[GGA-PBEsol] rhombohedral Ag₃AuSe₂ (R32, no. 155) (remark: without LO-TO splitting): highest-frequency Γ mode without LO–TO splitting = 236 cm^-1
[PET-OMAD-S (machine-learned potential)] rock-salt InSe, uniaxially strained by +3% along [001], zero transverse strain (remark: without LO-TO splitting): highest-frequency Γ mode without LO–TO splitting = 103 cm^-1 [experiment: unstrained InSe (gamma (layered), R3m): highest zone-centre phonon 227 cm⁻¹ (Raman)]
[SOGGA] tetragonal In₅As₄Sb (I4̄m2, no. 119) (remark: without LO-TO splitting): highest-frequency Γ mode without LO–TO splitting = 219 cm^-1
[HSE] orthorhombic Mo₃WN₂ (Pmm2, no. 25), uniaxial strain ∥ [001]: -1% (remark: without LO-TO splitting): highest-frequency Γ mode without LO–TO splitting = 629 cm^-1
[r²SCAN] orthorhombic Sr₂MnO₃ (Immm, no. 71) (remark: without LO-TO splitting): highest-frequency Γ mode without LO–TO splitting = 535 cm^-1
[PET-OMat-S (machine-learned potential)] orthorhombic Al₃PAs₂ (Imm2, no. 44) (remark: without LO-TO splitting): highest-frequency Γ mode without LO–TO splitting = 409 cm^-1
[vdW-DF3-opt2] cubic Ni₃SnN (Pm3̄m, no. 221) (remark: without LO-TO splitting): highest-frequency Γ mode without LO–TO splitting = 496 cm^-1
[r²SCAN] monoclinic Cd₂Hg₂ZnSe₅ (Cm, no. 8), (001) biaxial strain, ε = -0.75% (remark: without LO-TO splitting): highest-frequency Γ mode without LO–TO splitting = 207 cm^-1
[MACE-MPA-0 (machine-learned potential)] cubic HfRu₃B (Pm3̄m, no. 221) (remark: without LO-TO splitting): highest-frequency Γ mode without LO–TO splitting = 578 cm^-1
[r²SCAN] rhombohedral Li₂MgHgF₆ (R3, no. 146), uniaxially strained by +3% along [0001], zero transverse strain (remark: without LO-TO splitting): highest-frequency Γ mode without LO–TO splitting = 444 cm^-1
[PET-OMat-S (machine-learned potential)] tetragonal W₂IrNi (P4/mmm, no. 123) (remark: without LO-TO splitting): highest-frequency Γ mode without LO–TO splitting = 207 cm^-1
[EAM (force field)] hexagonal WPt₅ (P6̄2m, no. 189), at a pressure of 6 GPa (remark: without LO-TO splitting): highest-frequency Γ mode without LO–TO splitting = 159 cm^-1
[r²SCAN] orthorhombic BeHF (I2₁2₁2₁, no. 24) (remark: without LO-TO splitting): highest-frequency Γ mode without LO–TO splitting = 2068 cm^-1
[GGA-PBEsol] triclinic Ca₄Zn₃HgAs₄ (P1, no. 1) (remark: without LO-TO splitting): highest-frequency Γ mode without LO–TO splitting = 224 cm^-1
[r²SCAN] tetragonal AgCuZnGeTe₄ (I4̄, no. 82), (001) biaxial strain, ε = +0.75% (remark: without LO-TO splitting): highest-frequency Γ mode without LO–TO splitting = 216 cm^-1
[MACE-MPA-0 (machine-learned potential)] cubic MnAu₂Ga (Fm3̄m, no. 225), uniaxial strain ∥ [110]: +1.2% (remark: without LO-TO splitting): highest-frequency Γ mode without LO–TO splitting = 154 cm^-1
[r²SCAN] defect chalcopyrite MnGa₂S₄, (001) biaxial strain, ε = -1.5% (remark: without LO-TO splitting): highest-frequency Γ mode without LO–TO splitting = 363 cm^-1
[GGA-PBEsol] KSnGaF6 (P312) (remark: without LO-TO splitting): highest-frequency Γ mode without LO–TO splitting = 491 cm^-1
[PET-MAD-S 1.6 (machine-learned potential)] monoclinic Cu₂GeS₃ (Cc, no. 9), uniaxial strain ∥ [001]: -0.8% (remark: without LO-TO splitting): highest-frequency Γ mode without LO–TO splitting = 388 cm^-1
[r²SCAN] cubic Rb₂PbZnF₆ (Fm3̄m, no. 225), at a pressure of 7.5 GPa (remark: without LO-TO splitting): highest-frequency Γ mode without LO–TO splitting = 568 cm^-1
[Stillinger-Weber (force field)] trigonal Zn₄S₃Te (P3m1, no. 156) (remark: without LO-TO splitting): highest-frequency Γ mode without LO–TO splitting = 449 cm^-1
[GGA-PBEsol] tetragonal MgAg₂SnS₄ (P4̄2m, no. 111) (remark: without LO-TO splitting): highest-frequency Γ mode without LO–TO splitting = 337 cm^-1
[N12] rhombohedral In₂PBi (R3m, no. 160), in the In₂PSb lattice (remark: doubtful: differences from other cells or methods may come from unequal k-meshes, smearings or other settings; without LO-TO splitting): highest-frequency Γ mode without LO–TO splitting = 328 cm^-1
[HSE] tetragonal ZrCoNiSi₂ (I4̄m2, no. 119), uniaxial strain ∥ [001]: +1% (remark: without LO-TO splitting): highest-frequency Γ mode without LO–TO splitting = 479 cm^-1